Simulation summary

Al2B4N5Sb [Cm] | r2SCAN+rVV10 (remark: doubtful: the cells may differ in a second way, such as a distortion that only some of them made, so their differences needn't come from the stated change) | E_form: -0.6 eV atom⁻¹
In3B2P2As3 [R3m] | PBEsol | E_form: 0.1 eV atom⁻¹
CuCo2Ni [P4/mmm] | PBEsol | E_form: 0.1 eV atom⁻¹
gamma-N4Si3 | LDA | E_form: -1.3 eV atom⁻¹; vs measured: formation enthalpy -776 kJ/mol, or -1.149 eV/atom (powder, oxide melt drop solution calorimetry)
AsCa4I5 [I4/mmm] | PBE+D3(BJ) | E_form: -1.7 eV atom⁻¹
barium cadmium chromium oxide BaCdCr4O8 [Imm2] | PBE+U | E_form: -2.0 eV atom⁻¹
Mn4SeTe3 [P4mm] | rev-vdW-DF2 (remark: not the ground state; doubtful: it includes the strain energy of another functional's geometry) | E_form: -0.1 eV atom⁻¹
CGe7 [R3] | r²SCAN (remark: doubtful: it includes the strain energy of another functional's geometry) | E_form: 0.4 eV atom⁻¹
PtIr3Ge2Si2 [Amm2] | r2SCAN+rVV10 (remark: doubtful: it includes the strain energy of another functional's geometry) | E_form: -0.3 eV atom⁻¹
O4SiTi [Imm2] | TPSS | E_form: -2.9 eV atom⁻¹
Ag6ZnSn [Pmm2] | r²SCAN | E_form: 0.0 eV atom⁻¹
Ca-Al compound Ca3Al [Fm-3m] | revTPSS | E_form: 0.0 eV atom⁻¹
tungsten molybdenum oxide W3MoO12 [Cmmm] | LDA | E_form: -2.4 eV atom⁻¹
AlBNP [R3m] | PET-MAD-S 1.6 (machine-learned potential) | E_form: -0.5 eV atom⁻¹
As4In8NP3 [R3m] | PBE+D3(BJ) (remark: doubtful: it includes the strain energy of another functional's geometry) | E_form: -0.1 eV atom⁻¹
cadmium zinc oxide CdZnO2 [R3m] | SevenNet-0 (machine-learned potential) | E_form: -1.2 eV atom⁻¹
magnesium tin oxide MgSnO2 [P4/nmm] | MACE-MPA-0+D3(BJ) (machine-learned potential) | E_form: -2.0 eV atom⁻¹
Ag2MgPb [P63/mmc] | r²SCAN | E_form: 0.1 eV atom⁻¹
copper chromium fluoride Cu5CrF8 [R-3m] | PBE+U | E_form: -1.7 eV atom⁻¹
AlN [F-43m] | PET-OMat-S (machine-learned potential) | E_form: -1.4 eV atom⁻¹; vs measured: AlN (P63mc): formation enthalpy -318 kJ/mol (298.15 K)
IN2ScV2 [P-6m2] | PBE | E_form: -0.7 eV atom⁻¹
indium scandium aluminum selenide InScAl2Se6 [Cm] | PBEsol | E_form: -0.9 eV atom⁻¹
gallium aluminum antimonide GaAlSb2 [P3m1] | RPBE | E_form: -0.2 eV atom⁻¹
Rh-Co compound RhCo [Pm] | PBE (remark: doubtful: it includes the strain energy of another functional's geometry) | E_form: 0.1 eV atom⁻¹
GePt2Si [Pmc21] | PBEsol | E_form: -0.6 eV atom⁻¹
LiIr2Sn [Fm-3m] | r2SCAN+rVV10 | E_form: -0.3 eV atom⁻¹
beta-Nb2N [P-31m] | vdW-DF-C09 (remark: doubtful: it includes the strain energy of another functional's geometry) | E_form: -1.2 eV atom⁻¹; vs measured: formation enthalpy -255.6 kJ/mol, or -0.8832 eV/atom (298.15 K, combustion bomb calorimetry)
SSiTa2 [Amm2] | PBEsol | E_form: -0.2 eV atom⁻¹
B3N4Sc [Imm2] | LDA (remark: doubtful: it includes the strain energy of another functional's geometry) | E_form: -1.5 eV atom⁻¹
Fe2CoPt [Cmcm] | PBE (remark: doubtful: it includes the strain energy of another functional's geometry) | E_form: -0.1 eV atom⁻¹
sodium iron oxide Na6Fe2O5 [P42/mnm] | PBE+U | E_form: -1.5 eV atom⁻¹
calcium bismuth tantalum oxide Ca2BiTaO6 [P4/mmm] | vdW-DF2 (remark: doubtful: it includes the strain energy of another functional's geometry) | E_form: -2.5 eV atom⁻¹